[DFT (r2SCAN)] Cu2Co2Cl6IBr (P1, triclinic) (remark: doubtful: it includes the strain energy of another functional's geometry): E_f = -0.7 eV atom⁻¹
[MACE-MPA-0 (machine-learned potential)] TiPt3Si6 (P3m1, trigonal): E_f = -0.5 eV atom⁻¹
[r2SCAN+rVV10] CrFe2Pd8 (C2/m, monoclinic) (remark: not the ground state; doubtful: it includes the strain energy of another functional's geometry): E_f = -0.1 eV atom⁻¹
[r2SCAN+D3(BJ)] HfZrTi2Se8 (C2/m, monoclinic): E_f = -1.4 eV atom⁻¹
[PET-OMat-S+D3(BJ) (machine-learned potential)] Hf2S2SeTe (Pm, monoclinic): E_f = -1.4 eV atom⁻¹
[DFT (r2SCAN)] AsSeCl (C2/m, monoclinic) (remark: doubtful: it includes the strain energy of another functional's geometry): E_f = -0.4 eV atom⁻¹
[DFT (LDA)] Sc4TlIn3Se8 (R-3m) (remark: doubtful: it includes the strain energy of another functional's geometry): E_f = -1.3 eV atom⁻¹
[r2SCAN+SOC] HfZrCu3 (Cmcm): E_f = -0.1 eV atom⁻¹
[DFT (r2SCAN)] IrPtCo6Si4 (Pm) (remark: doubtful: it includes the strain energy of another functional's geometry): E_f = -0.4 eV atom⁻¹
[DFT (PBEsol)] tetragonal Zr2Cu: E_f = -0.1 eV atom⁻¹; vs experimental value: formation enthalpy -33 kJ/mol (by calorimetry)
[DFT (PBEsol)] Tl5In3C6 (Pm, monoclinic): E_f = 1.3 eV atom⁻¹
[DFT (LDA)] LaAl (Cmcm, orthorhombic) (remark: doubtful: it includes the strain energy of another functional's geometry): E_f = -0.4 eV atom⁻¹